Simulation summary

formula, symmetry, case, method, remark, result, expt.
Pd₅B, I4/mmm, -, r2SCAN+rVV10, -, calculated VBM–CBM gap 0.00 eV, -
Dy₂KRbS₄, C2/m, "(001) biaxial strain, ε = -1%", SevenNet-0 (machine-learned potential), -, V/N 26.7 Å³ per atom, -
Co₁₂NdB₆, R3̄m, -, PBE, -, cell length a 9.419 angstrom; c lattice constant 7.431 angstrom, "a = 9.502 Å (SrNi12B6 type, 298 K)"
Li₂PtF₆ (lithium hexafluoroplatinate(IV)), P4₂/mnm, "(001) biaxial strain, ε = +2%", PBE, -, calculated VBM–CBM gap 2.25 eV, -
InAl₃P₄, Amm2, uniaxially strained by +2.25% along [100], HSE06@PBE, -, calculated minimum direct band gap 2.245 eV, -
mitrofanovite Pt3Te4, R-3m, +2% biaxial strain in the (0001) plane, r2SCAN+rVV10, -, DOS within ~0.2 eV of E_F 0.318 states/eV per atom; strain-induced change in total energy 10.46 meV per atom; mean in-plane stress (negative in compression) 3.544 GPa, -
Sn₃SSe₂, Cmmm, -, PET-MAD-S 1.6 (machine-learned potential), -, highest Gamma-point phonon wavenumber of the calculated cell 165.8 cm-1; energy relative to the I4/mmm ordering 1.442 meV per atom, -
BaLi₄N₂, I4₁/amd, "(110) biaxial strain, ε = +1%", PBE+D3(BJ), -, V/N 14.8 Å³ per atom, -
CoTeO₃ (cobalt tellurite), Pnma, -, r2SCAN, -, net magnetization 0.60 μB per atom, -
rock-salt europium monoxide, -, "+1% strain along the [111] axis, no transverse cell relaxation", PBE+U, -, net magnetization 3.50 μB per atom, unstrained EuO (Fm-3m): saturation moment per atom 3.4 μB (ground state)
GaFeO₂Cl₂, -, free-standing 2D crystal, PBEsol, -, cell length a 3.290 angstrom; unit-cell edge length b 3.690 angstrom; mean NN distance 2.058 angstrom; separation of the outermost nuclei along the surface normal 5.182 angstrom, -
GeSnO₄, P312, -, r2SCAN, -, m_h* (harmonic average over directions) 3.245 m₀, -
AlB₅As₆, P6̄m2, -, PET-OMAD-S+D3(BJ) (machine-learned potential), -, softest optical mode frequency at q = 0 (negative if unstable) -337.9 cm-1, -
Ni₄Pd₂Pt₃Fe₃, Pmm2, -, PET-OMat-S (machine-learned potential), -, ΔE_f -0.12 eV/atom, -
beta-TaNO, -, uniaxially strained by -2.4% along [001], PET-OMAD-S (machine-learned potential), -, V/N 10.4 Å³ per atom, unstrained TaNO (P21/c): volume 10.76 Å³/atom (diffraction)
Ir₃Fe, Pm3̄m, -, PBE, not the ground state, net magnetization 0.79 μB per atom, -